Within r2SCAN+rVV10, dizirconium silicide [I4/mcm] is found to have an average volume per atom of 19.3 A^3/atom. Experiment gives it a volume of 19.29 Å³/atom (diffraction). Ba<sub>3</sub>Nb<sub>5</sub>O<sub>15</sub> [P4/mbm] was studied in r2SCAN, where its average volume per atom equals 13.8 A^3/atom. Within r2SCAN, pyrochlore samarium zirconate is found to have an average volume per atom of 13.6 A^3/atom. Within r2SCAN, InNb3O9 [P21] is found to have an average volume per atom of 12.1 A^3/atom. Within r2SCAN+rVV10, KScSe<sub>4</sub> [P4/nbm] is found to have an average volume per atom of 24.7 A^3/atom. Within r2SCAN, Zr5TcZn4 [P4/mmm, tetragonal] is found to have an average volume per atom of 18.3 A^3/atom. H<sub>2</sub>Mg<sub>4</sub>NiO<sub>6</sub> [P-3m1] was studied in r2SCAN+U+rVV10, where its average volume per atom equals 8.7 A^3/atom. Within HSE06, Fe2B2O5 [P-1] is found to have an average volume per atom of 10.1 A^3/atom. Within r2SCAN, Ruddlesden–Popper Al<sub>2</sub>Nd<sub>2</sub>O<sub>7</sub>Sr is found to have an average volume per atom of 11.7 A^3/atom. Within r2SCAN+rVV10, AuIn16Nb15O48 [P1] is found to have an average volume per atom of 16.1 A^3/atom. Ga<sub>2</sub>Ge<sub>3</sub>Te<sub>2</sub>Zn [C2] was studied in r2SCAN, where its average volume per atom equals 26.4 A^3/atom. Within HSEsol, Sc15Mo8ReO48 [Fmm2] is found to have an average volume per atom of 11.3 A^3/atom. HTa<sub>16</sub> [P-4m2] (no spin) was studied in r2SCAN, where its average volume per atom equals 17.1 A^3/atom. Ir3InGa2 [P-3m1] was studied in r2SCAN, where its average volume per atom equals 14.9 A^3/atom. Within r2SCAN+U, CrFeLi<sub>2</sub>O<sub>4</sub> [C2/m] is found to have an average volume per atom of 8.9 A^3/atom. monoclinic MoO<sub>6</sub>Y<sub>2</sub> was studied in r2SCAN+U, where its average volume per atom equals 12.7 A^3/atom. Experiment gives it a volume of 12.70 Å³/atom (diffraction).